First-principles data

| compound | symmetry | method | bulk modulus [GPa] | observed |
|---|---|---|---|---|
| ZrGeO4 | I41/a | DFT-PBEsol | 223 | bulk modulus = 238 GPa (high-pressure angle-dispersive powder X-ray diffraction) |
| monoclinic Ag2Ni4MgLi11 | Cm | MACE-MPA-0 (machine-learned potential) | 39 | - |
| hexagonal Ir3Ti2Zr3 | P6_3/mcm | hybrid DFT (HSE06) | 182 | - |
| TaIr4Al5 | P4/mmm | PET-OMat-S (machine-learned potential) | 207 | - |